HSE gives the neutral Zr(Sn) defect in hexagonal Sn2MnZr6 (space group P-62m, #189) (supercell of 27 atoms) a density of states N(E) averaged over approximately EF ± 0.4 eV of 0.810 states/eV per atom.
SG4 gives a neutral Ge-on-Pt antisite in a sheet of Ge2PtS2Te2 (35-atom cell) an electron affinity χ of 5.0 eV.
HSE gives AgAu2VSe4 (space group P-42m) a mass density of 6.299 g/cm3, a mean nearest-neighbour distance of 2.449 Å, a unit-cell parameter a of 6.012 Å, a unit cell dimension c of 6.335 Å, a mean bond length at the Au site for 4-fold coordination of 2.552 Å and a mean bond length at the Ag site for 4-fold coordination of 2.611 Å.
r²SCAN gives a neutral Cu-on-Ru antisite in RuCuO4 (space group Pnc2) (24-atom cell) an average outward relaxation of the first-neighbor shell around the defect of 0.061 Å and a greatest distance moved by any host atom of 0.134 Å.
r²SCAN gives the Fe(Ru) defect (site 2 of 2) in rhombohedral Cu3RuO6 (space group R-3, #148) (on 1 of 4 sublattice sites) a unit-cell parameter a of 8.688 Å, a unit cell dimension c of 9.111 Å, a mean dopant–neighbour distance over the 6 closest atoms of 1.883 Å and a ΔV/V (per-atom volumes) of -1.353 %.
r²SCAN gives the orthorhombic CdTlSb(010) surface (space group Pnma, #62) (d_slab = 7.4 Å) a calculated band gap Eg of 0.4 eV.
LDA gives the Te(Se) defect (site 1 of 6) in a sheet of Mo4WS4Se6 (on 1 of 12 sublattice sites) (remark: doubtful: it includes the strain energy of another functional's geometry) a substitution energy of 0.8 eV.
LDA gives Sr4RuGaO8 (space group Cmmm) (remark: not the ground state) a maximum atom-resolved spin moment of 1.390 μ_B.
LDA+U predicts that the N(O) defect (next to 1 Fe) in tetragonal FeSr2O3Cl (space group P4/nmm, #129) (16.7% N doping) has a density of states N(E) averaged over approximately EF ± 0.4 eV of 0.141 states/eV per atom, a spin polarisation of the electronic states near the Fermi level of 99.34 %, a net spin magnetization integrated over the cell of 9 μ_B and a maximum atom-resolved spin moment of 4.081 μ_B.
r²SCAN+rVV10 gives Ge4Se3Te (space group P21/m) an enthalpy of formation of -0.2 eV/atom.
r²SCAN predicts that the neutral Ti(Ir) defect in tetragonal InIr2Ti (space group I4/mmm, #139) (32-atom cell, μi = μi(pure element)) has a defect formation energy of 1.1 eV.
HSE predicts that CaAl2O4 (space group P21/m) has a calculated largest eigenvalue gap in the neighborhood of the Fermi level of 6.907 eV and a calculated E_LUMO − E_HOMO of 6.907 eV.
HSE gives the monoclinic silver ferrite(001) surface (space group C2/c, #15) (d_slab = 5.0 Å) (remark: doubtful) a calculated band gap Eg of 1.8 eV. Experiment gives bulk AgFeO2 (3-layer polytype, R-3m) an optical gap of 1.82 eV (powder, diffuse reflectance).
optPBE-vdW predicts that the neutral N(i) defect in tetragonal Ga5MoHf2 (space group I4/mmm, #139) (32-atom cell, μi = μi(pure element)) (remark: doubtful: it includes the strain energy of another functional's geometry) has a defect formation energy of 0.3 eV.
GGA-PBEsol gives the Ca(Y) defect (14-fold site) in tetragonal IrY4Mg3 (space group P4/mmm, #123) (on 1 of 16 sublattice sites) a substitution energy of 0.2 eV.
r²SCAN predicts that the (11-20) surface of WC-type ZrSe (space group P-6m2) (10.6 Å film) has a work function of 3.4 eV.
MN15 gives the As(Cu) defect in stannite-type SnHgCu2S4 (on 1 of 8 sublattice sites) (remark: doubtful) a calculated largest eigenvalue gap in the neighborhood of the Fermi level of 2.204 eV and a calculated E_LUMO − E_HOMO of 2.204 eV. Measurements on undoped SnHgCu2S4 (I-42m) find a band gap of 0.83 eV (powder, UV/Vis/NIR diffuse reflectance).
LDA gives the tetragonal Sn3RuLa(100) surface (space group I4mm, #107) (d_slab = 9.5 Å) (remark: doubtful: it includes the strain energy of another functional's geometry) a specific surface energy of 1.1 J m-2.
GGA-PBEsol predicts that the tetragonal ScBa2O4(001) surface (space group I4/mmm, #139) (d_slab = 6.6 Å) has a calculated band gap Eg of 0.0 eV.
HSE predicts that the (110) surface of Ca2ZnO3 (space group Cmc21) (11.2 Å film) (remark: doubtful: the cells may differ in a second way, such as a distortion that only some of them made, so their differences needn't come from the stated change) has a specific surface energy of 1.3 J m-2.
GGA-PBEsol predicts that the Br(Te) defect (7-fold site) in orthorhombic Sc7Si2Te2 (space group Imm2, #44) (on 1 of 6 sublattice sites) has a density of states N(E) averaged over approximately EF ± 0.4 eV of 1.022 states/eV per atom.
MACE-MPA-0 (machine-learned potential) predicts that the S(As) defect in cubic CoAsTe (space group P213, #198) (on 1 of 16 sublattice sites) has a substitution energy of -0.1 eV.
GGA-PBEsol gives the orthorhombic AlGaSb2(100) surface (space group Pmn21, #31) (d_slab = 13.0 Å) an E_vac − E_VBM of 4.8 eV.
r²SCAN gives monoclinic AuRbK3Br2Cl (space group Pm, #6) an elastic Debye temperature θD of 153.0 K.
GGA-PBEsol gives the neutral V(La) defect in tetragonal Ru2LaSrSi2 (space group P4mm, #99) (supercell of 24 atoms) a density of states N(E) averaged over approximately EF ± 0.4 eV of 0.558 states/eV per atom.
r²SCAN+D4 predicts that monoclinic Zn6Ag5La3 (space group C2/m, #12) has a density of states N(E) averaged over approximately EF ± 0.4 eV of 0.545 states/eV per atom.
GGA-PBEsol predicts that the hexagonal Sc2CS(11-20) surface (space group P63/mmc, #194) (d_slab = 8.5 Å) has a calculated minimum direct band gap of 0.270 eV.
r²SCAN+D3(BJ) gives tetragonal InBaP (space group P4/nmm, #129) a density of states N(E) averaged over approximately EF ± 0.4 eV of 0.241 states/eV per atom.
GGA-PBEsol predicts that the neutral V(Ir) defect in monoclinic IrGe2 (space group C2/m, #12) (supercell of 36 atoms) has a density of states N(E) averaged over approximately EF ± 0.4 eV of 0.351 states/eV per atom.
HSE gives the Sr(Cs) defect in triclinic Cd2CaCs2Te4 (space group P-1, #2) (on 1 of 8 sublattice sites) a calculated largest eigenvalue gap in the neighborhood of the Fermi level of 2.054 eV and a calculated E_LUMO − E_HOMO of 0.000 eV.
GGA-PBEsol gives the (010) surface of In5N2P3 (space group Cm) (3.9 Å film) an E_vac − E_VBM of 5.5 eV.
GGA-PBEsol predicts that YCuIn (space group P-62m) has an enthalpy of formation of -0.5 eV/atom.